Computed values

PBE+U gives SrVB3O7 (space group Cmme, #67) a mean atomic volume of 9.5 Å³/atom.
DFT-PBE gives HfTaNbN3 (space group Cm, #8) a shortest bond length from Hf to its first coordination sphere of 2.231 angstrom and a maximum first-shell Hf–neighbour separation r_max of 2.265 angstrom.
DFT-PBEsol predicts that HfZr2CN2 (space group Imm2) (+3.6% shear strain between [010] and [100]) has a calculated E_gap of 0.00 eV.
DFT-PBEsol predicts that Na2ZnHfO4 (space group C2/m, #12) has a shortest bond length from Zn to its first coordination sphere of 2.122 angstrom and a maximum first-shell Zn–neighbour separation r_max of 2.275 angstrom.
PET-OMat-S (machine-learned potential) predicts that CoCu4O5 (space group P3m1, #156) (remark: without LO-TO splitting) has an ω_max(Γ) of 458 1/cm.
PBE+D3(BJ) predicts that indium antimonide (InSb) (space group P4/nmm, #129) has a mean atomic volume of 27.6 Å³/atom. As measured, InSb (F-43m) has a volume of 33.98 Å³/atom (diffraction).
DFT-HSE06 predicts that a two-dimensional (2D) nanosheet of molybdenum ditelluride (MoTe2) (+2% in-plane biaxial strain) has a calculated lowest direct band-gap energy E_dir of 1.600 eV.
PBEsol+D3(BJ) gives CdGa2SnO6 (space group P-3m1, #164) (+2% isotropic strain within the (0001) plane) a calculated E_gap of 0.00 eV.
DFT-PBEsol predicts that a two-dimensional (2D) nanosheet of lithium tetrabromogallate (LiGaBr4) has a calculated lowest direct band-gap energy E_dir of 2.118 eV.
DFT-PBEsol predicts that TiSnSi2O8 (space group C2, #5) (keeping the SnSi2GeO8 lattice) has a CBM effective mass of 0.83 m_0.
PET-OMat-S+D3(BJ) (machine-learned potential) gives W4S3Se4Te (space group P3m1) a formation enthalpy of -0.62 eV/atom.
PBE0 predicts that Ti3Se2O4 (space group C2) (+3% biaxial strain in the (001) plane) has a calculated E_gap of 3.02 eV.